First-principles data

rhombohedral Fe$_5$Co$_4$Al (R3m) by DFT-r2SCAN -> net magnetic moment μ 2.0 Bohr magnetons per atom
orthorhombic germanium diselenide (Fdd2) by r²SCAN+rVV10 -> ΔH$_f$ -0.3 eV per atom [observed: GeSe2 (phase not stated): formation enthalpy -93.2 kJ/mol (single crystal, 298.15 K, mean of two discrepant calorimetric methods, uncertainty 12 kJ/mol, fluorine combustion)]
monoclinic La$_2$YWO$_3$N$_3$ (P2$_1$), (111) facet by DFT-r2SCAN -> E$_{surf}$ 1.2 J/m²
LaCoTeO6 (P6322) by DFT-HSE06 -> computed bandgap energy 4.6 eV
Cu2BeSiSe4 (Pc) by DFT-r2SCAN -> pressure derivative of the highest zone-centre vibrational frequency 9.84 cm⁻¹ per GPa, −∂ln ω/∂ln V of the highest-frequency phonon at Γ 1.48, pressure-induced shift rate of the highest-frequency Raman peak 9.84 cm⁻¹ per GPa, smallest zone-centre mode Grüneisen parameter γ$_i$ (ω > 50 cm⁻¹) -0.64, hydrostatic bulk modulus 75 GPa, maximum phonon frequency ω$_{max}$ at the Gamma point (no NAC) 500 cm-1
orthorhombic BaMgAg$_4$ (Cmmm), (201) facet by DFT-r2SCAN -> E$_{surf}$ 0.7 J/m²
rhombohedral boron phosphide (R3m) by r²SCAN+rVV10 -> shear modulus G 174 GPa, Young's modulus of elasticity 391 GPa [observed: BP (F-43m): shear modulus 136 GPa, Young's modulus 324 GPa]
tetragonal Rb$_3$Zn$_4$As$_4$Br (P4/mmm) by DFT-r2SCAN -> calculated density 4.79 g/cm³, decomposition energy (negative if stable) 21 meV/atom, cohesive energy (E$_{coh}$) 2.42 eV per atom, density of states at the Fermi energy 0.20 per eV per atom
α-titanium aluminum carbide 312 by DFT-r2SCAN -> calculated density 4.25 g/cm³, decomposition energy (negative if stable) -9 meV/atom, cohesive energy (E$_{coh}$) 6.36 eV per atom, density of states at the Fermi energy 0.28 per eV per atom [observed: density 4.21 g/cm³]
tetragonal ditantalum boride (I4/m) by DFT-r2SCAN -> decomposition energy (negative if stable) 24 meV/atom, density of states at the Fermi energy 0.45 per eV per atom
Ca2Ni2Cd (Immm), start: r²SCAN by G0W0@r²SCAN -> τ$_e$ at 2 eV (G₀W₀) 5.0 fs, λ$_{IMFP}$ of electrons at an energy of 2 eV (G0W0) 1.9 nm, inelastic lifetime τ of 2 eV holes in the G0W0 approximation 2.8 fs, inelastic scattering length of holes at 2 eV in the G0W0 approximation 0.3 nm, λ$_{IMFP}$ of electrons at an energy of 5 eV (G0W0) 0.4 nm
rhombohedral Rb$_4$ZnP$_2$ (R-3m), temperature: 300 by DFT-r2SCAN -> κ$_L$ along the highest-κ direction at 300 K (r2SCAN, BTE) 1.02 W/(m·K), average LTC at 300 K excluding isotope scattering, from r2SCAN Boltzmann transport calculations 0.95 W/(m·K), four-phonon scattering fraction for heat-carrying modes at 300 K from the Boltzmann transport equation with r2SCAN 12.1 %, MFP below which phonons contribute 50% of κ$_{lat}$ at 300 K (r²SCAN, BTE) 16.9 nm, lattice contribution to the thermal conductivity along a at 300 K (Boltzmann transport, r2SCAN functional) 1.02 W/(m·K), b-axis lattice thermal conductivity at 300 K from the Boltzmann transport equation with r2SCAN 1.02 W/(m·K)
cubic Zn$_4$B$_6$O$_{13}$ (I-43m) by DFT-PBEsol -> atomic volume 9 Å3/atom [observed: volume 9.08 Å³/atom (200 K, diffraction)]
orthorhombic Sc$_4$AlB$_6$ (Cmmm) by DFT-r2SCAN -> ΔH$_f$ -0.8 eV per atom
monoclinic BaFeN$_2$ (C2/c) by DFT-HSE06 -> computed min. direct gap 1.23 eV
rhombohedral PbCd(BO$_3$)$_2$ (R-3), bands: hse06, direction: fastest, kelvin: 300, field: 100, length: 50 by ensemble Monte Carlo (on r²SCAN's valleys corrected by HSE06) -> peak drift velocity v$_p$ of electrons 1.55 10⁷ cm/s, field strength at which the electron drift velocity rises to 90% of its maximum 530 kV/cm, electron drift velocity under an applied field of 100 kV/cm 0.50 10⁷ cm/s, average energy per electron in an electric field of 100 kV/cm 0.049 eV, transient electron drift velocity averaged over the initial 50 nm at 100 kV/cm 0.49 10⁷ cm/s, MC-simulated electron mobility μ$_n$ along the applied field 59 cm² V⁻¹ s⁻¹
cubic trifluorosulfonium tetrafluoroborate (I23), (110) facet by r²SCAN+rVV10 -> VBM depth below vacuum 9.4 eV
tetragonal Ta$_3$Si$_2$ (P4/mbm) by r²SCAN+rVV10, from the optical spectrum -> ħω_p (Drude) 4.25 eV
Mg3ZnSb4 (P21) by r²SCAN+rVV10 -> calculated density 4.79 g/cm³, decomposition energy (negative if stable) 51 meV/atom, cohesive energy (E$_{coh}$) 2.57 eV per atom
ScSe (P63/mmc) by DFT-r2SCAN -> electrical resistivity at 300 K 34 μΩ-cm
hexagonal Hf$_4$GaSnC$_2$ (P-6m2), (10-11) facet by DFT-PBEsol -> E$_{surf}$ 2.1 J/m²
TlAgSc2Te4 (Cmcm) by DFT-HSE06 -> computed bandgap energy 0.8 eV
monoclinic SrGeN$_2$ (P2$_1$/c) by DFT-HSE06 -> net magnetic moment μ 0.0 Bohr magnetons per atom
rhombohedral Ti$_3$Co$_2$Cu$_2$Sb$_4$ (R3m) by DFT-r2SCAN -> shear modulus G 51 GPa, Young's modulus of elasticity 132 GPa
tetragonal LaMgZnNbN$_4$ (I-4) by DFT-HSE06 -> computed min. direct gap 3.59 eV, computed band gap in the presence of spin-orbit coupling 3.05 eV
chalcopyrite-type BeSiP$_2$ by HISS -> computed electronic band gap at the HISS level 2.21 eV, computed difference between the lowest direct and fundamental band gaps (E$_{dir}$ − E$_g$) in HISS 0.00 eV
YAl3(BO3)3(OH)3 (R3) by r²SCAN+rVV10 -> ΔH$_f$ -2.7 eV per atom
trigonal ScInSb$_2$B$_3$N$_3$Te$_6$ (P3) by rev-vdW-DF2 -> atomic volume 24 Å3/atom
tetragonal MgNiMnF$_6$ (P-42$_1$m), (103) facet by r²SCAN+U -> E$_{surf}$ 0.8 J/m²
trigonal ordered Na$_{0.5}$Li$_{0.5}$Te$_3$ (P3m1) by r²SCAN+rVV10 -> shear modulus G 21 GPa, Young's modulus of elasticity 54 GPa
rhombohedral Hf$_3$Ta$_4$Mo$_4$Re (R3m) by DFT-r2SCAN -> decomposition energy (negative if stable) 65 meV/atom, density of states at the Fermi energy 0.40 per eV per atom
Co2V2O7 (P-1) by r²SCAN+U -> ΔH$_f$ -2.0 eV per atom